Calculated properties

Crystal	Symmetry	Case	Functional	Remark	Result	measured
monoclinic Ge1 Si2(001) surface	C2/c	H-terminated 16.2 Å slab	HSE06@PBE	-	EA 3.55 eV	-
ZnTe	F-43m	(110) surface, 19.7 Å film	bond-order (force field)	-	surface energy 0.74 J m⁻²	surface energy 0.56 J/m² ((110) face, fracture energy, fracture experiments)
rock-salt LiCl	Fm-3m	-	SCAN	-	volume 16.5 Å³/atom	volume 17.00 Å³/atom (diffraction)
c-boron nitride	-	-	MACE-MPA-0 (machine-learned potential)	-	E_form -1.27 eV/atom	formation enthalpy -266.9 kJ/mol, or -1.383 eV/atom (powder, 298.15 K, fluorine bomb calorimetry)
monoclinic Cr1 Mo1 Si2	P2_1	-	SevenNet-0 (machine-learned potential)	-	lowest zone-centre optic mode frequency (negative when imaginary) 99.45 1/cm	-
trigonal Co2 Ru1(0001) surface	P-3m1	6.2 Å thick	SevenNet-l3i5 (machine-learned potential)	-	surface energy 3.93 J m⁻²	-
ordered GaS0.5Se0.5	-	ultrathin sheet	r²SCAN	doubtful	EA 3.71 eV	-
BeGeAs2	R3m	(11-20) surface, 5.7 Å film	WC	doubtful: it includes the strain energy of another functional's geometry	surface energy 0.92 J m⁻²	-